First-principles data

1. Ti5In [Cmmm]: DFT-r2SCAN average volume per atom 17.8 A^3/atom
2. Hf2TiO6 [P42/mnm]: DFT-r2SCAN average volume per atom 11.8 A^3/atom
3. Ti2Mn3Te4 [Cm]: DFT-PBEsol (remark: doubtful) average volume per atom 19.8 A^3/atom
4. Nb6Mo5Pt [Immm]: DFT-PBEsol average volume per atom 16.3 A^3/atom
5. SrMgPd2 [R-3m]: PET-MAD-S 1.6 (machine-learned potential) average volume per atom 23.0 A^3/atom
6. ZrAuNi4 [F-43m]: DFT-r2SCAN average volume per atom 13.0 A^3/atom
7. PbSn2HgTe4 [Pmmm]: DFT-PBEsol average volume per atom 30.6 A^3/atom
8. In6Al3GaP10 [Pm]: SOGGA average volume per atom 23.0 A^3/atom
9. RhPt2Zn3 [P4/mmm]: PET-OMat-S (machine-learned potential) average volume per atom 14.3 A^3/atom
10. MnFe5PtCo [Amm2]: DFT-PBEsol average volume per atom 11.8 A^3/atom
11. VO2 [P-1]: DFT-PBEsol average volume per atom 11.4 A^3/atom; vs observed: VO2 (P21/c): volume 9.79 Å³/atom (diffraction)
12. La8P4Se3 [C2/m]: BEEF-vdW average volume per atom 29.8 A^3/atom
13. KGaSe2 [C2/c]: DFT-r2SCAN average volume per atom 30.3 A^3/atom
14. Fr3Bi [I4/mmm]: DFT-r2SCAN average volume per atom 55.2 A^3/atom
15. Pb3Zr2SnO9 [Cm]: LAK average volume per atom 14.8 A^3/atom
16. SnPt2Se6 [P-31m]: r2SCAN+D3(BJ) average volume per atom 23.9 A^3/atom